revPBE predicts that the (100) surface of In5P3Bi2 in I-4m2 (8.8 Å film) has a calculated Eg^dir of 0.281 eV.
HSE06@PBE gives a nanosheet of WMoS₂Se₂ in Pm (2 layers) a calculated Eg^dir of 1.476 eV. Measurements on WMoS2Se2 (alloy, P63/mmc) find an optical gap of 1.74 eV (nanostructure, UV-Vis absorbance).
PBE0@PBE predicts that the NaInTe₂ (1 0 1) surface in I4/mcm (8.1 Å film) has a calculated Eg^dir of 2.534 eV.
DFT-HSE06 predicts that a nanosheet of Sb₂Te₃ in R-3m (3 layers) has a calculated Eg^dir of 0.416 eV.
optB86b-vdW gives MgZnO2 in Pmc21 a calculated Eg^dir of 2.152 eV. As measured, MgZnO2 (alloy, P63mc) has a band gap of 4.5 eV (film).
DFT-PBEsol predicts that the Na3As-type Na₃Sb (0001) surface (4.7 Å film) has a calculated Eg^dir of 0.618 eV. As measured, Na3Sb (hexagonal, P63/mmc) has a band gap of 1.1 eV (n-type photocathode).
DFT (LDA) predicts that BiSb₃S₃Te₃ in Cm has a calculated Eg^dir of 0.413 eV.
DFT-PBE gives Mo₂SeS₃ in Cm a calculated Eg^dir of 1.413 eV.
PBE+D3(BJ) predicts that a nanosheet of alpha-V₂O₅ (1 layer) has a calculated Eg^dir of 2.377 eV. In experiments on bulk V2O5 (Pmmn), the smallest direct gap is 2.3 eV (powder, diffuse reflectance).
PBEsol+D3 gives the cubic AlP (1 1 0) surface (9.7 Å film) a calculated Eg^dir of 1.252 eV. Measurements on bulk AlP (F-43m) find a smallest direct gap of 3.6 eV (298 K).
DFT-r2SCAN gives a sheet of CdCl2 in R-3m (4 layers) a calculated Eg^dir of 4.294 eV. When bulk CdCl2 (R-3m) is measured, the band gap is 6.4 eV (single crystal, near-normal-incidence reflectance).
HSE06@PBE predicts that a sheet of BiGaCS in R3m (2 layers) has a calculated Eg^dir of 1.020 eV.
PBE+D3 predicts that the Ca₂NF (11-20) surface in R-3m (5.3 Å film) has a calculated Eg^dir of 0.516 eV.
PBE0 gives CdMgCl₄ in C2/m a calculated Eg^dir of 6.254 eV.
rev-vdW-DF2 predicts that SiH in P-3m1 has a calculated Eg^dir of 2.116 eV.
DFT-PBE gives the AgAsO₂ (0 0 1) surface in C2 (18.9 Å film) a calculated Eg^dir of 2.420 eV.
WC predicts that the cubic SrF₂ (1 1 1) surface in Fm-3m (16.6 Å film) has a calculated Eg^dir of 6.721 eV.
HSE06@PBE gives InI in Cmcm a calculated Eg^dir of 1.821 eV.
HSE06@PBE gives the LiZnPS₄ (1 0 0) surface in I-4 (8.6 Å film) a calculated Eg^dir of 3.954 eV.
DFT-PBE gives the Cd₂ZnSe₃ (1 0 0) surface in I-4m2 (6.4 Å film) a calculated Eg^dir of 1.481 eV. Measurements on bulk Cd2ZnSe3 (alloy, P63mc) find a band gap of 1.99 eV (295 K, photoluminescence).
DFT-HSE06 gives CuAlI₄ in C2/m a calculated Eg^dir of 1.827 eV.
DFT (LDA) gives the (10-10) surface of wurtzite GaN in P63mc (8.3 Å film) a calculated Eg^dir of 1.814 eV. Measurements on bulk GaN (2H, P63mc) find a band gap of 3.4 eV.
r2SCAN+rVV10 predicts that ScGe₂SbS₅ in P3m1 has a calculated Eg^dir of 0.964 eV.
optB88-vdW predicts that Ca₃BN₃ in P4/mmm has a calculated Eg^dir of 0.629 eV.